DFT results

crystal & space group & system & theory & remark & result & measured \\
\hline
HfNbCS & P-6m2 & - & PBEsol & - & atomic volume 13.9 A^3/atom & - \\
Mg₅SSe₄ & I4/mmm, #139 & - & r2SCAN & doubtful & average electron effective mass 0.31 m_e & - \\
Al₆PAs₄Sb & P3m1, #156 & - & GFN1-xTB (tight binding) & - & atomic volume 22.1 A^3/atom & - \\
PbAl₄Sb₄S & R3m, #160 & - & r2SCAN & - & enthalpy of formation -0.30 eV/atom & - \\
AlN & P4₂/mnm, #136 & uniaxially strained by -3% along [110] & HSE06 & - & calculated minimum direct band gap 5.304 eV & AlN (F-43m): smallest direct gap = 5.93 eV (film, spectroscopic ellipsometry) \\
SrPd₂Al & P6₃/mmc, #194 & - & r2SCAN & - & bulk resistivity at room temperature 10.7 μΩ·cm & - \\
rutile TiO₂ & P4₂/mnm, #136 & P = 2.5 GPa & r2SCAN & - & length of lattice vector a 4.577 Å; unit-cell parameter c 2.948 Å; calculated density 4.295 g cm⁻³; average nearest-neighbour interatomic distance 1.944 Å; ⟨d_NN⟩ (Ti site, 6-fold coordination) 1.952 Å & TiO2 (rutile, P42/mnm) at ambient pressure: a = 4.58 Å, density = 4.2 g/cm³ (specific gravity) \\
MnPbO₃ & R-3, #148 & - & r2SCAN & - & net spin moment 0.00 μB per atom & - \\
Sr2CuO3 & Immm & +1.2% biaxial strain in the (001) plane & PBEsol & - & calculated bandgap energy 0.00 eV & unstrained Sr2CuO3 (single-chain cuprate, Immm): band gap = 1.5 eV \\
chalcopyrite CuGaSe₂ & - & - & PET-OMat-S (machine-learned potential) & - & average lattice thermal conductivity at 300 K 6.095 W/m-K; κ_ph(300 K) perpendicular to the c axis 5.978 W/m-K; lattice contribution to the c-axis thermal conductivity at 300 K 6.330 W/m-K; κ_l,avg (300 K, no isotope scattering) 6.147 W/m-K & - \\
Ca₄GeSe₅ & I4, #79 & - & LDA & - & directional harmonic mean hole mass ⟨1/m_h*⟩⁻¹ 0.450 m_e & - \\
Pt₃Zn & I4/mmm, #139 & in the Ir₃Zn lattice & PBEsol & doubtful & ħω_p,c 4.500 eV & - \\
La₃AuZn₂ & P4/mmm, #123 & - & LDA & - & DOS within ~0.2 eV of E_F 0.981 states/eV per atom & - \\
AgAuO₂ & Pmmm, #47 & in the AgCuO₂ lattice & PBEsol & doubtful & ħω_p (directional average) 3.268 eV & - \\
CrNiAuPd & Pmmm, #47 & - & PBEsol+SOC & - & DOS within ~0.4 eV of E_F 1.006 states/eV per atom; maximum spin magnetic moment on a single atom 2.977 μ_B; maximum absolute m_orb over all atomic sites 0.053 μ_B & - \\
rock-salt InSe & Fm-3m, #225 & +2.25% biaxial strain parallel to (001), zero out-of-plane strain & vdW-DF3-opt2 & - & DOS within ~0.2 eV of E_F 0.520 states/eV per atom; average band velocity magnitude at E_F 7.919 10⁵ m/s; E_strained − E_unstrained 9.173 meV atom⁻¹; average in-plane stress (tensile positive) 2.270 GPa & - \\